In experiments on unstrained FeSi (phase not stated), the saturation moment per atom is 0.1 μB (5 K, disordered alloy, per Fe atom, magnetisation measurements). SCAN predicts that cubic FeSi (iron monosilicide) (space group P213, No. 198) (at the lattice parameters of RuSi) has a total magnetic moment per atom of 0.8 μ_B/atom. PBE+U predicts that cubic Y2MnFeO6 (space group Fm-3m, No. 225) has a total magnetic moment per atom of 0.8 μ_B/atom. When Mn3SnC (cubic antiperovskite, Pm-3m) is measured, the saturation moment per atom is 0.234 μB (powder, 5 K, SQUID magnetization). PBE gives tetragonal Mn3SnC (space group P-4m2, No. 115) a total magnetic moment per atom of 0.0 μ_B/atom. PBE gives hexagonal Hf3FePd2Ga3 (space group P-6, No. 174) a total magnetic moment per atom of 0.0 μ_B/atom. LDA+U predicts that monoclinic LiCrO2 (lithium chromium oxide) (space group C2/m, No. 12) has a total magnetic moment per atom of 0.0 μ_B/atom. Measurements on unstrained CrCo2Al (Fm-3m) find a saturation moment per atom of 0.388 μB (ground state). LDA gives cubic CrCo2Al (space group Fm-3m, No. 225) (+1% isotropic strain within the (111) plane) a total magnetic moment per atom of 0.7 μ_B/atom. PBE+U gives orthorhombic CsGdCdSe3 (space group Cmcm, No. 63) a total magnetic moment per atom of 0.0 μ_B/atom. LDA predicts that orthorhombic Mn2FePd3 (space group Cmmm, No. 65) (remark: doubtful) has a total magnetic moment per atom of 1.3 μ_B/atom.